{"formula": "WO2", "sg": "Pmna", "xc": "r²SCAN+U", "average volume per atom [Å³/atom]": 12, "measured": "WO2 (P21/c): volume = 11.09 Å³/atom (diffraction)"}
{"formula": "La2CuNiO5", "sg": "C2/c", "xc": "r²SCAN+U", "bulk modulus K [GPa]": 127}